According to SevenNet-l3i5 (machine-learned potential), a Va$_{\mathrm{C}}^{×}$ center in Ti$_2$GaC [R$\bar{3}$m, rhombohedral] (28-atom supercell, elemental reference states) has an E$_{form}$ of 2.74 eV.

At the LDA level, the (010) surface plane of Ca$_2$Ir$_2$InSn$_3$ [Cm, monoclinic] (4.3-Å-thick slab) shows a DOS near E$_F$ (about ±0.2 eV) of 0.586 states/eV per atom.

At the r2SCAN+SOC level, a Pt$_{\mathrm{i}}^{×}$ center in PtGaAl$_4$ [Fddd, orthorhombic] (supercell of 24 atoms) shows a DOS near E$_F$ (about ±0.4 eV) of 0.191 states/eV per atom.

At the vdW-DF-cx level, the (11$\bar{2}$0) surface plane of La$_4$N$_2$O [R$\bar{3}$m, rhombohedral] (7.2-Å-thick slab) shows an electron work function of 1.25 eV.

According to r2SCAN, InGa$_2$N$_2$As [Imm2, orthorhombic] has a DOS near E$_F$ (about ±0.4 eV) of 0.097 states/eV per atom.

At the PBEsol level, Pt$_9$NiSi$_5$ [I$\bar{4}$m2, tetragonal] shows a length of lattice vector a of 3.922 angstrom and a c of 29.25 angstrom.

At the r2SCAN level, BaNiGe [Pnma] shows a length of lattice vector a of 6.012 angstrom, a lattice parameter b of 4.177 angstrom and a c of 12.05 angstrom. Measurements on it find a = 5.969, b = 4.195, c = 11.993 Å (293 K, diffraction, on the paper's own axes).

At the HSEsol level, the (001) surface plane of Y$_3$Ge$_2$Si$_2$ [C2/m, monoclinic] (20.0-Å-thick slab) (remark: doubtful: it includes the strain energy of another functional's geometry) shows a specific surface energy of 1.16 J m-2.

According to HSE06, Ba$_2$PdAg$_3$Ga$_4$ [P$\bar{4}$m2, tetragonal] has a calculated band-gap energy of 0.00 eV.

According to HSE06, a neutral Hg vacancy (site 1 of 2) in HgZn2S3 [R3] (24-atom cell, from the pure elements) (remark: doubtful: it includes the strain energy of another functional's geometry) has an E$_{form}$ of 3.65 eV.

At the LDA level, a Sc$_{\mathrm{Ta}}$ center (site 1 of 2) in TiTa$_2$NbC$_4$ [P4mm, tetragonal] (substituted fraction x = 1/8) shows a DOS near E$_F$ (about ±0.4 eV) of 0.296 states/eV per atom.

According to r2SCAN, the (10$\bar{1}$0) surface plane of Ba$_2$Pt$_2$Al [R$\bar{3}$m, rhombohedral] (3.8-Å-thick slab) has a calculated band-gap energy of 0.00 eV.